First-principles data

compound, space group, case, measured, method, remark, result
BiSbSTe2, "R3m, #160", "ultrathin sheet, thickness of 2 layers", -, HSE06@PBE, -, computed E_g^dir 0.713 eV
ferric oxide (0001) surface, "R-3c, #167", 6.6 Å slab, -, WC, -, magnetic moment 0.93 μ_B/atom
GeSi2N4 (010) surface, "P21/m, #11", 7.5 Å slab, -, PBE, -, IP 5.82 eV
Sb3Ga3Se6TeS2, -, ultrathin sheet, -, PBEsol, -, harmonic average of the effective mass of holes over crystal directions 0.344 m_e
TaW2Si6, "C2/m, #12", "vanadium dopant on a Ta site, substituted fraction x = 1/5", -, PBEsol, -, density of states N(E) averaged over approximately E_F ± 0.4 eV 0.236 states/eV per atom
TaSiC2, P3m1, -, -, PBEsol, -, a-axis lattice constant 3.193 Å; c-axis lattice parameter 16.48 Å
SrFCl (11-20) surface, "P63/mmc, #194", 6.2 Å slab, -, PBEsol, -, E_vac − E_CBM 1.42 eV
4H-silicon carbide, "P63mc, #186", -, "SiC (24-layer polytype, R3m): volume = 10.37 Å³/atom (diffraction)", PBE, -, volume 10.5 Å³ per atom
ordered InSe0.625S0.375, "Pm, #6", "neutral antisite S on the Se sublattice (S_{Se}) (site 1 of 5), cell size N_atoms = 32", -, PBE+D3(BJ), -, computed widest gap in the density of states around E_F 0.524 eV; computed HOMO-LUMO gap 0.524 eV
ordered Cd0.5Zn0.5O, "Cm, #8", "neutral Zn self-interstitial (Zn_{i}), +3% biaxial epitaxial strain on (10-10) (ordered-phase indexing), 36-atom simulation cell, elemental phases as reference", -, SevenNet-0 (machine-learned potential), -, E_form 0.64 eV
purple gold (AuAl2), -, -, -, PBEsol, -, density of states N(E) averaged over approximately E_F ± 0.4 eV 0.316 states/eV per atom
NaLiGeTeO6, "R3, #146", -, -, PBEsol, -, ε_∞ (isotropic average) 3.300; long-wavelength refractive index n_∞ averaged over polarisation directions 1.817; refractive index difference n_e − n_o -0.236
In2AlGaN4, Pm, -, -, LDA, -, "shear modulus (VRH average) 80.81 GPa; Hill-averaged Young's modulus 209.4 GPa; mixing energy relative to InGaN2 and InAlN2 in the Pmn21 structure 1.189 meV per atom; Poisson's ratio (Voigt–Reuss–Hill average) 0.296; Vickers hardness H_V from an empirical formula 12.20 GPa; speed of sound (longitudinal, polycrystalline) 6.680 km s⁻¹"
ordered W0.5Mo0.5SeS, "P3m1, #156", "neutral W-site vacancy (V_{W}) (next to 6 S), 36-atom simulation cell, with respect to the elemental phases", -, PET-OMAD-S (machine-learned potential), doubtful: it includes the strain energy of another functional's geometry, E_form 5.81 eV
Ga4AlP5, I-4, -, -, PBEsol, -, computed band gap 1.56 eV
C49 titanium disilicide (001) surface, -, 7.1 Å slab, -, PBEsol, -, average distance from each atom to its closest neighbor 2.452 Å; slab thickness between the outermost nuclei 5.525 Å; shortest interatomic contact 2.367 Å
calcite-type GaBO3, R-3c, "neutral B vacancy, 40-atom cell", -, LDA, -, computed widest gap in the density of states around E_F 2.950 eV; computed HOMO-LUMO gap 0.232 eV
In2GaSbAs2, P3m1, -, -, PBE, -, a-axis lattice constant 4.383 Å; c-axis lattice parameter 21.52 Å
NbMo2S3Se3, "P3m1, #156", "neutral S-site vacancy (V_{S}) (site 1 of 3), cell size N_atoms = 36", -, PBE+D3(BJ), -, density of states N(E) averaged over approximately E_F ± 0.4 eV 0.254 states/eV per atom
Mg3Au, -, "(0001)-oriented slab, t ≈ 13 Å, outermost Mg atoms replaced with Hg", -, PBE, -, average distance from each atom to its closest neighbor 2.776 Å; thickness excluding van der Waals radii 11.89 Å; nearest-neighbour distance from a substitution site to the rest of the slab 2.979 Å
ordered PtGe0.5Si0.5, "Pmc21, #26", -, -, LDA, -, formation energy from the elements -0.61 eV per atom
ordered In0.5Ga0.5As0.5Sb0.5 (11-20) surface, "P3m1, #156", 6.6 Å slab, -, PBE, -, surface energy σ 0.30 J m⁻²
IrCuAl4, "I422, #97", "Ni dopant on an Ir site (Ni_{Ir}), substituted fraction x = 1/4", -, PBEsol, -, density of states N(E) averaged over approximately E_F ± 0.4 eV 0.389 states/eV per atom
GaAl2N3, "Cm, #8", -, "GaAl2N3 (alloy, P63mc): band gap = 4.87 eV (film, optical transmittance and reflectance)", HSE06, -, computed widest gap in the density of states around E_F 4.649 eV; computed HOMO-LUMO gap 4.649 eV
ordered PbS0.6Se0.4 (100) surface, "Imm2, #44", 6.4 Å slab, -, PBE, -, surface energy σ 0.41 J m⁻²
tantalum ditelluride, "R-3m, #166", "ultrathin sheet, thickness of 3 layers", -, r2SCAN+rVV10, -, workfunction 4.54 eV
titanium dioxide (001) surface, "Pnma, #62", 13.5 Å slab, "TiO2 (P42/mnm): ionisation energy = 7.36 eV (single crystal, (001) face, photoelectron spectroscopy)", PBEsol, -, IP 6.65 eV
hcp cobalt (0001) surface, "P63/mmc, #194", 7.9 Å slab, -, LDA, -, density of states N(E) averaged over approximately E_F ± 0.2 eV 0.944 states/eV per atom; spin polarization near the Fermi level -63.47 %; largest single-site spin moment (m_max) 1.636 Bohr magnetons
ordered Cd0.75Zn0.25S0.5Se0.5, "P1, #1", "neutral Zn-site vacancy (V_{Zn}), 32-atom simulation cell, with respect to the elemental phases", -, PBE+D3(BJ), doubtful: it includes the strain energy of another functional's geometry, E_form 3.62 eV
PtNiSi2 (100) surface, "Pmn21, #31", 5.3 Å slab, -, PET-OMat-S (machine-learned potential), -, surface energy σ 1.47 J m⁻²
PtHgIn, P3m1, "Cd substituting for In (site 3 of 3), 1 in 12", -, PBEsol, -, energy of substitution 0.43 eV
ordered NiGe0.5Si0.5 (010) surface, "Pmc21, #26", 17.2 Å slab, -, PBE, -, density of states N(E) averaged over approximately E_F ± 0.2 eV 0.441 states/eV per atom